| Compound | Space group | System | Functional | Remark | Result | measured |
|---|---|---|---|---|---|---|
| InGaP2 (indium gallium phosphide) | P3m1, trigonal | - | MACE-MPA-0 (machine-learned potential) | - | volume 23.8 Å³ per atom | - |
| Y5N (yttrium nitride) | R-3m, rhombohedral | -2.25% uniaxial strain along [1-100], other dimensions held | DFT-r2SCAN | - | density of states within about 0.2 eV of the Fermi level 0.980 states/eV per atom; energy relative to the unstrained cell 4.999 meV/atom; uniaxial stress, positive in tension -2.638 GPa | - |
| intermetallic Ti2NbMo3 | R-3m, rhombohedral | - | DFT-HSE06 | - | bulk modulus 201 GPa | - |
| wolframite-type NiMoO4 | P2/c, monoclinic | at 10 GPa | DFT-HSE06 | - | largest spin moment on one atom 1.705 μB | NiMoO4 (C2/m) at ambient pressure: ordered moment = 1.62 μB (for Ni, 1.5 K, neutron powder diffraction) |
| HfIrAg | Cmcm | - | DFT-HSE06 | - | formation energy -0.51 eV per atom | - |
| Y2Se3 (yttrium selenide) | R-3, rhombohedral | - | DFT-r2SCAN | - | hole mass (harmonic mean over directions) 0.498 m_e | - |
| Si3As4 | P-43m | - | DFT-r2SCAN | - | calculated band gap 0.66 eV | - |
| GeH4 | I-43m, cubic | at 1 GPa | optB88-vdW | - | mean electron effective mass 0.85 electron masses | - |
| Bi2SeTe2 | R3m, rhombohedral | - | rev-vdW-DF2 | - | formation energy -0.28 eV per atom | Bi2SeTe2 (R-3m): formation enthalpy = -101.6 kJ/mol (powder, 298 K, EMF of concentration cells) |
| YAu4Ga | Cmmm | - | DFT-r2SCAN | - | bulk modulus 125 GPa | - |
| CsBi4Te6 | C2/m | +2% biaxial strain in the (100) plane, other dimensions held | DFT-HSE06 | - | mean distance to the nearest neighbour 3.118 Å; shortest distance from Bi to its first shell of neighbours 2.965 Å; longest distance from Bi to its first shell of neighbours 3.578 Å | - |
| intermetallic MoMg6 | Fm-3m, cubic | - | DFT-PBEsol | - | lowest optical phonon at the zone centre (negative if imaginary) 24.92 cm⁻¹ | - |
| Rb2NaFeBr6 (rubidium sodium iron bromide) | Fm-3m, cubic | - | DFT-PBEsol | not the ground state; doubtful | mean electron effective mass 2.09 electron masses | - |
| In4B3P6Sb | R3m, rhombohedral | - | DFT-HSE06 | - | calculated smallest direct gap 0.166 eV | - |
| PbFBr | Cmcm, orthorhombic | - | r2SCAN+rVV10 | doubtful | mean electron effective mass 0.35 electron masses | - |
| La2FeTe (lanthanum iron telluride) | R-3m, rhombohedral | - | DFT-PBEsol | - | elastic constant C33 66.34 GPa; elastic constant C44 -1.41 GPa; largest spin moment on one atom 1.447 μB | - |